r2SCAN+rVV10 run on B₃C₂N₅ (No. 156) finished: theoretical density = 3.38 g/cm^3, formation energy ΔEcp relative to the most competing phases = 346 meV/atom, cohesion energy = 6.34 eV per atom
r2SCAN meta-GGA run on (101̄2) Ta₂Ru₄SnGe surface (No. 164) finished: surface energy per unit area = 1.61 J m-2
an estimate of Ce³⁺'s light (PBEsol ΔSCF and a learned potential's force constants, scaled to measurement) run on KLiGdF₅ (No. 14) finished: estimated photon energy of 5d → 4f emission from trivalent cerium = 3.90 eV
r2SCAN meta-GGA run on Zr₇MoB₁₆ (No. 191) finished: formation enthalpy = -0.96 eV per atom
r2SCAN+rVV10 run on Y2O2Te (I4/mmm) finished: bulk modulus B = 89 GPa
r2SCAN meta-GGA run on Ag2GaBO4 (Pc), elements: metals finished: ΔE for the lowest-energy site swap of two unlike atoms = 1.09 eV
r2SCAN+U run on FeVSi₂O₆ (No. 60) finished: calculated minimum direct band gap = 1.89 eV
HSEsol run on Tl2Ge2O5 (C2) finished: calculated band-gap energy = 3.58 eV